Simulation summary

With DFT-PBEsol, we obtain for HfO2 [Pca21] an average volume per atom of 11.0 Å^3/atom. Experimentally, HfO2 (P21/c) has a volume of 11.53 Å³/atom (diffraction).

With DFT-PBE, we obtain for a 2D form of GaIn3Te4 (both in-plane lattice constants changed by +4.5%) a conduction band minimum below the vacuum level of 4.64 eV.

Calculations on Ti2PbSrO6 [I4mm] (-0.75% [001] uniaxial strain) with DFT-PBEsol yield an average volume per atom of 12.0 Å^3/atom.

Calculations on B3Al3N5P [P3m1] with DFT-PBEsol yield an average volume per atom of 9.3 Å^3/atom.

Calculations on SnMg2GeN4 [Pc] (-1% [001] uniaxial strain) with HSE06@PBE yield a calculated direct gap Eg,dir of 3.010 eV.

Calculations on ilmenite sodium bismuthate(V) with DFT-PBEsol (remark: doubtful) yield a harmonic average of the effective mass of holes over crystal directions of 4.499 m_e.

Calculations on Zr3HfO8 [Amm2] (-3% biaxial strain parallel to (001)) with vdW-DF-cx yield an electron effective mass m* of 0.92 m_e.

With AM05, we obtain for La2YAlO6 [P3m1] an electron effective mass m* of 0.64 m_e.